Q: What does B1WC give for Ag2HgGeTe4 (space group I-4)?
A: The calculated lowest direct bandgap is 0.507 eV.

Task: estimate the DFT-HSE06 result for CoAg2Cu (space group P4/mmm) (remark: without LO-TO splitting).
Answer: highest phonon wavenumber at q = 0 (without LO–TO splitting) 193 1/cm

Q: What does DFT-r2SCAN give for Ta2NbV3C3 (space group P3m1)?
A: The e-ph resistivity at room temperature (I ∥ ab) is 26.59 uOhm cm, the phonon-limited resistivity along the c axis at room temperature is 22.91 uOhm cm, the electron-phonon coupling strength λ is 0.195 and the mean free path l_e of conduction electrons at room temperature is 11.04 nm.

Task: estimate the r2SCAN+SOC result for Ti4C2PS (space group P-6m2).
Answer: formation enthalpy -1.32 eV atom⁻¹

Q: What does DFT-HSE06 give for ScPt2Zn3 (space group P6/mmm) (under biaxial strain of +1% in the (0001) plane)?
A: The DOS within ~0.2 eV of E_F is 0.494 states/eV per atom, the strain energy is 1.880 meV atom⁻¹ and the average in-plane stress (tensile positive) is 1.901 GPa.

Task: estimate the DFT-r2SCAN result for NaLiTiF6 (space group P312).
Answer: volume per atom 11.4 Å^3/atom

Q: What does GFN1-xTB (tight binding) give for wurtzite SiGe (space group P6_3mc) (remark: without LO-TO splitting)?
A: The highest phonon wavenumber at q = 0 (without LO–TO splitting) is 333 1/cm.
As measured, Si0.5Ge0.5 (diamond-type random alloy, Fd-3m) has a highest zone-centre phonon of 490 cm⁻¹ (film, 300 K, Raman scattering).

Task: estimate the DFT-HSE06 result for Y3Cu3SiGe2 (space group P-62m).
Answer: calculated bandgap energy 0.00 eV